Within r²SCAN, monoclinic Ge2Sb2S5 (Cm, monoclinic) (under biaxial strain of +2% in the (001) plane) is found to have a unit-cell edge length a of 12.52 Å, a unit-cell parameter b of 5.587 Å, a lattice constant c of 8.881 Å, a theoretical density of 4.104 g/cm³, a mean nearest-neighbour distance of 2.454 Å and a distance from sulfur to the closest atom in its first coordination shell of 2.366 Å. orthorhombic TiNiSi4 (F222, orthorhombic) (external pressure of 5 GPa) was studied in GGA-PBEsol, where its unit-cell edge length a equals 4.589 Å, its unit-cell parameter b equals 7.780 Å, its lattice constant c equals 8.471 Å, its theoretical density equals 4.808 g/cm³, its mean nearest-neighbour distance equals 2.492 Å and its distance from silicon to the closest atom in its first coordination shell equals 2.487 Å. Within PBE+D3(BJ), monoclinic CdPTe3 (C2/m, monoclinic) (under biaxial strain of +1.2% in the (001) plane) is found to have a unit-cell edge length a of 7.049 Å, a unit-cell parameter b of 12.21 Å, a lattice constant c of 7.403 Å, a theoretical density of 5.771 g/cm³, a mean nearest-neighbour distance of 2.531 Å and a distance from cadmium to the closest atom in its first coordination shell of 3.007 Å. Ga3AlB2N6 (Cm) was studied in rev-vdW-DF2, where its unit-cell edge length a equals 14.05 Å, its unit-cell parameter b equals 2.848 Å, its lattice constant c equals 8.001 Å, its theoretical density equals 4.082 g/cm³, its mean nearest-neighbour distance equals 1.659 Å and its ∠(a, c) of the conventional cell equals 119.8 deg. Within DFT-LDA, trigonal CdZn5S3Te3 (P3m1, trigonal) is found to have a unit-cell edge length a of 4.033 Å, a lattice constant c of 20.09 Å, a theoretical density of 5.388 g/cm³ and a mean nearest-neighbour distance of 2.415 Å. rhombohedral In3Al4P3As4 (R3m, rhombohedral) (under uniaxial strain of +1.6% in the [0001] direction) was studied in GGA-PBEsol, where its unit-cell edge length a equals 4.054 Å, its lattice constant c equals 71.08 Å, its theoretical density equals 4.160 g/cm³, its mean nearest-neighbour distance equals 2.467 Å, its distance from phosphorus to the closest atom in its first coordination shell equals 2.372 Å and its distance from P to its farthest first-shell neighbor equals 2.573 Å. Within rev-vdW-DF2, monoclinic WMoO6 (P21/m, monoclinic) (under uniaxial strain of -1.6% in the [010] direction) is found to have a unit-cell edge length a of 3.856 Å, a unit-cell parameter b of 3.678 Å, a lattice constant c of 14.39 Å, a theoretical density of 6.112 g/cm³, a mean nearest-neighbour distance of 1.782 Å and a distance from tungsten to the closest atom in its first coordination shell of 1.708 Å. Experiment gives Bi (Cmce) a = 4.53, c = 4.87 Å (film, 1 layer, 295 K, STM, on the paper's own axes). Experiment gives unstrained Bi (rhombohedral, R-3m) a density of 9.78 g/cm³ (293 K). Within GGA-PBEsol, Bi-IV (under biaxial strain of +0.75% in the (100) plane) is found to have a unit-cell edge length a of 11.14 Å, a unit-cell parameter b of 6.663 Å, a lattice constant c of 6.671 Å, a theoretical density of 11.21 g/cm³, a mean nearest-neighbour distance of 3.309 Å and a distance from bismuth to the closest atom in its first coordination shell of 3.255 Å. Within PBE+U, orthorhombic ScAgMnO4 (Pmc21, orthorhombic) is found to have a unit-cell edge length a of 3.057 Å, a unit-cell parameter b of 11.08 Å and a lattice constant c of 9.432 Å. Experiment gives unstrained FeCl2 (hexagonal, R-3m) a density of 3.16 g/cm³ (298 K). FeCl2 (C2/m) (+0.5% uniaxial strain along [010]) was studied in rev-vdW-DF2 (remark: not the ground state), where its unit-cell edge length a equals 6.206 Å, its unit-cell parameter b equals 3.460 Å, its lattice constant c equals 6.123 Å, its theoretical density equals 3.402 g/cm³, its mean nearest-neighbour distance equals 2.452 Å and its distance from chlorine to the closest atom in its first coordination shell equals 2.452 Å. Within PBE+U, orthorhombic Ba2InCoO5 (Imma, orthorhombic) is found to have a unit-cell edge length a of 6.000 Å, a unit-cell parameter b of 15.76 Å and a lattice constant c of 6.121 Å. monoclinic Mn2SeTe (P2/m, monoclinic) was studied in r²SCAN, where its unit-cell edge length a equals 3.993 Å, its unit-cell parameter b equals 3.994 Å, its lattice constant c equals 5.634 Å, its theoretical density equals 5.848 g/cm³, its mean nearest-neighbour distance equals 2.817 Å and its ∠(a, c) of the conventional cell equals 90.03 deg. In experiments on Se (P3121), a = 4.366, c = 4.959 Å (grey hexagonal). Within GGA-PBE, trigonal Se (P3121, trigonal) (remark: doubtful) is found to have a unit-cell edge length a of 4.507 Å. tetragonal Al2GaBAs4 (P-42m, tetragonal) (under biaxial strain of -1.2% in the (001) plane) was studied in GGA-PBEsol, where its unit-cell edge length a equals 5.378 Å, its lattice constant c equals 5.540 Å, its theoretical density equals 4.499 g/cm³, its mean nearest-neighbour distance equals 2.248 Å, its distance from boron to the closest atom in its first coordination shell equals 2.138 Å and its distance from B to its farthest first-shell neighbor equals 2.138 Å. Within DFT-LDA, rhombohedral In2Al3As5 (R3m, rhombohedral) is found to have a unit-cell edge length a of 4.100 Å, a lattice constant c of 50.31 Å, a theoretical density of 4.660 g/cm³ and a mean nearest-neighbour distance of 2.483 Å. In the lab, unstrained SrCu2O2 (I41/amd) shows a = 5.48, c = 9.82 Å and a density of 5.51 g/cm³ (single crystal, direct density measurement). tetragonal SrCu2O2 (I41/amd, tetragonal) (under biaxial strain of +0.8% in the (001) plane) was studied in GGA-PBE, where its unit-cell edge length a equals 5.596 Å, its lattice constant c equals 9.806 Å, its theoretical density equals 5.336 g/cm³, its mean nearest-neighbour distance equals 1.977 Å, its distance from copper to the closest atom in its first coordination shell equals 1.857 Å and its distance from Cu to its farthest first-shell neighbor equals 1.857 Å.